Calculated properties

Pb2TiTcO6 [C2/m] was studied in HSE06, where its computed band gap equals 1.78 eV. Within the learned potential PET-MAD, at its own relaxed structure and not DFT's, Cu2O4Ta [Ccc2] is found to have a volume after relaxation with a machine learning potential of 11.39 Å3/atom, a ML-potential energy of formation for structures optimised with the same potential of -1.731 eV atom⁻¹ and a ML-potential decomposition energy (negative if stable, all structures relaxed with the same potential) of 127 meV atom⁻¹. Within r2SCAN, Ca5Cr3O13 [P63/m] is found to have a ΔE_f of -2.67 eV atom⁻¹. CuNiO6Ru2 [Pc] was studied in r2SCAN+U, where its atomic volume equals 10.3 Å3/atom. CrSi2O5 [C2/m] was studied in r2SCAN+U, where its crystallographic density D_x equals 2.60 g/cm³ and its energy relative to competing phases equals 64 meV atom⁻¹. Within r2SCAN+rVV10, the CdSe2TeZn2 (33-1) surface [Cc] is found to have a surface formation energy of 0.44 J/m^2. Within PBEsol+DMFT at 600 K with a fixed double counting, paramagnetic, NiPt2V [I4/mmm] (double counting: fixed, kelvin: 600) is found to have a DMFT bandgap E_g in the PM phase of 0.0 eV, a DMFT mass enhancement of 1.40, a linear specific-heat coefficient γ (DMFT, per f.u.) of 9.3 mJ/(mol K²), a DMFT long-time local moment along one axis in the paramagnetic state, maximum over sites of 0.40 μ_B and a largest equal-time local moment along one axis in DMFT of 1.90 μ_B. Within G₀W₀@r2SCAN, before the exciton, C16H8N4Se [P21] is found to have a computed fundamental gap from G0W0 without electron–hole interaction of 1.13 eV. Within r2SCAN, the Co3Mn (331) surface [Fm-3m] is found to have a surface formation energy of 2.44 J/m^2. CoIr2S5 [Pmn21] was studied in r2SCAN+rVV10, where its ΔE_f equals -0.49 eV atom⁻¹. Zn2TiMoN4 [P63/mmc] was studied in r2SCAN, where its atomic volume equals 11.6 Å3/atom. Within r2SCAN+U, VO2 (vanadium(IV) oxide) [Pmma] is found to have a B_0 of 236 GPa. Experimentally, VO2 (monoclinic M1, P21/c) has a bulk modulus of 194 GPa (single crystal, 300 K, single-crystal XRD equation of state).